First-principles data

formula & space group & case & observed & theory & remark & result \\
\hline
HfCrO$_{5}$ & Pm & - & - & MACE-MPA-0 (machine-learned potential) & doubtful: it relaxed to a cell whose proportions differ from the given one's by over 8%; without LO-TO splitting & highest-frequency Γ mode without LO–TO splitting 869 cm-1 \\
ordered AlP$_{0.8}$As$_{0.2}$ & Imm2 & -2% uniaxial strain parallel to [100] & - & HSE06@PBE & - & calculated electronic band gap 1.90 eV \\
aluminum oxide (Al$_{2}$O$_{3}$) & R-3 & -3% biaxial strain parallel to (0001) & - & PBE & - & electron band mass 0.40 m_e \\
ordered CsSnCl$_{1.5}$Br$_{1.5}$ & P-4m2 & +1.2% uniaxial strain parallel to [100] & - & PBE & - & average volume per atom 39.0 Å³/atom \\
RuIr$_{2}$Si$_{6}$ & I4/mmm & in the RuCo$_{2}$Si$_{6}$ lattice & - & PBEsol & - & DOS near E$_{F}$ (about ±0.2 eV) 0.358 states/eV per atom \\
CuZr & Cm & - & - & MACE-MPA-0 (machine-learned potential) & - & average volume per atom 17.8 Å³/atom \\
WMo$_{2}$Si$_{6}$ & C222 & - & - & SevenNet-0 (machine-learned potential) & - & average volume per atom 13.6 Å³/atom \\
Li$_{2}$CdSnPb$_{2}$ & R3m & - & - & LDA & - & DOS near E$_{F}$ (about ±0.2 eV) 0.335 states/eV per atom \\
β-tin silicon & - & - & Si (diamond cubic, Fd-3m): highest zone-centre phonon 520 cm⁻¹ (single crystal, micro-Raman) & PBE & without LO-TO splitting & highest-frequency Γ mode without LO–TO splitting 327 cm-1 \\
ordered MoSe$_{0.25}$Te$_{1.75}$ & Pm & -2.4% biaxial strain parallel to (001) & - & rev-vdW-DF2 & - & average volume per atom 23.9 Å³/atom \\
ordered Ge$_{0.75}$Si$_{0.25}$O$_{2}$ & P2 & - & - & PBE & - & calculated electronic band gap 2.08 eV \\
MnFePt2Ni4 & Pmmm & - & - & r2SCAN & - & DOS near E$_{F}$ (about ±0.2 eV) 0.438 states/eV per atom; spin polarization near E$_{F}$ -31.62 %; maximum spin magnetic moment on a single atom 3.835 Bohr magnetons \\
Ga$_{3}$B$_{3}$N$_{5}$Sb & P3m1 & - & - & r2SCAN+rVV10 & - & calculated electronic band gap 0.00 eV \\
lithium hafnate (Li$_{2}$HfO$_{3}$) & C2/m & - & - & MACE-MPA-0 (machine-learned potential) & - & average volume per atom 10.3 Å³/atom \\
ordered Sn$_{0.75}$Ge$_{0.25}$S$_{0.25}$Se$_{1.75}$ & - & nanosheet, under an in-plane biaxial strain of -1% & - & PBE+D3(BJ) & doubtful & conduction band minimum below the vacuum level 5.48 eV \\
Pb$_{2}$SnHf$_{3}$O$_{9}$ & P4/mmm & - & - & SevenNet-l3i5 (machine-learned potential) & - & lowest zone-centre optic mode frequency (negative when imaginary) -130.2 cm-1 \\
ordered SrHf$_{0.5}$Ti$_{0.5}$O$_{3}$ & I4/m & +1.6% biaxial strain parallel to (110) & - & PBEsol & - & average volume per atom 12.9 Å³/atom \\
AuCo$_{4}$GaS$_{8}$ & F-43m & - & - & PBE & doubtful & orientationally averaged electronic relative permittivity ε$_{r}$,∞ 21.08; isotropically averaged refractive index n(λ → ∞) 4.591 \\
PdPb$_{2}$ & I4/mcm & 2 GPa & PdPb2 (I4/mcm) at ambient pressure: volume 22.95 Å³/atom (diffraction) & PBEsol & - & average volume per atom 22.4 Å³/atom \\
ordered Sn$_{0.125}$Si$_{0.875}$C & Pm & - & - & r2SCAN & - & formation energy -0.15 eV per atom \\
lutetium tantalate (LuTaO$_{4}$) & P-4m2 & - & LuTaO4 (phase not stated): density 9.75 g/cm³ & PBE & - & unit-cell parameter a 3.570 Å; lattice parameter c 5.397 Å; crystallographic density D$_{x}$ 10.14 g cm⁻³; average nearest-neighbor distance ⟨d$_{NN}$⟩ 2.079 Å \\
PbCdSe$_{2}$ & Cm & - & - & MS2 & doubtful: it includes the strain energy of another functional's geometry & formation energy -0.49 eV per atom \\
BaPbAsI & Pmm2 & - & - & PBE & - & formation energy -0.74 eV per atom \\
Li3SbS4 & I-43m & - & - & LDA & doubtful: it includes the strain energy of another functional's geometry & formation energy -0.84 eV per atom \\
Y$_{2}$ScAlO$_{6}$ & P4/mmm & in the Bi$_{2}$ScAlO$_{6}$ lattice & - & PBEsol & - & electron band mass 0.50 m_e \\
Sr3Si2P4 & C2/c & on the lattice of Sr3Si2As4 & - & SevenNet-l3i5 (machine-learned potential) & without LO-TO splitting & highest-frequency Γ mode without LO–TO splitting 404 cm-1 \\
Mg$_{4}$As$_{2}$S & P-6m2 & - & - & PET-OMat-S (machine-learned potential) & without LO-TO splitting & highest-frequency Γ mode without LO–TO splitting 430 cm-1 \\
TaWS$_{2}$Se$_{2}$ & P3m1 & - & - & PBE+D3(BJ) & - & unit-cell parameter a 3.290 Å; lattice parameter c 12.35 Å; crystallographic density D$_{x}$ 8.418 g cm⁻³; average nearest-neighbor distance ⟨d$_{NN}$⟩ 2.480 Å; smallest first-neighbour distance of sulfur 2.426 Å; first-shell S bond distance (max.) 2.451 Å \\
germanium(IV) sulfide (GeS$_{2}$) & Pa-3 & - & - & PET-OMAD-S (machine-learned potential) & doubtful: it includes the strain energy of another functional's geometry & energy relative to the P42/nmc phase 283.7 meV per atom \\
ordered Hf$_{0.5}$Zr$_{0.5}$O$_{2}$ & Pc & +0.75% biaxial strain parallel to (010) & - & PBE & - & average volume per atom 11.5 Å³/atom \\
HfVO$_{4}$ & Pmn2$_{1}$ & - & - & revTPSS & doubtful: differences from other cells or methods may come from unequal k-meshes, smearings or other settings & spin polarization near E$_{F}$ 95.74 % \\
Co$_{3}$GeSnS$_{2}$ & R-3m & -1% biaxial strain parallel to (0001) & - & PET-OMat-S (machine-learned potential) & - & strain energy per atom 1.759 meV per atom; average in-plane stress (tensile positive) -1.943 GPa \\